Benchmark for Th3P4-type U3Sb4

Volume: calculated: PET-OMat-S+D3(BJ) (machine-learned potential) 25.7 Å³/atom; DFT (r2SCAN) 28.39 Å³/atom; r2SCAN+rVV10 27.87 Å³/atom; DFT (PBEsol) 25.63 Å³/atom | measured: 27.02 Å³/atom (diffraction); 26.87 Å³/atom (diffraction)
Lattice constant a: calculated: DFT (PBEsol) 8.954 Å | measured: 9.11 Å (Th3P4 type, x-ray diffraction); 9.113 Å; 9.112 Å (Th3P4 type)
Formation energy: calculated: DFT (r2SCAN) -0.636 eV/atom; r2SCAN+rVV10 -0.59 eV/atom | measured: -451.9 kJ/mol, or -0.6691 eV/atom (formation enthalpy, 298.15 K, direct reaction calorimetry); -450 kJ/mol, or -0.67 eV/atom (formation enthalpy, 298.15 K, direct reaction calorimetry)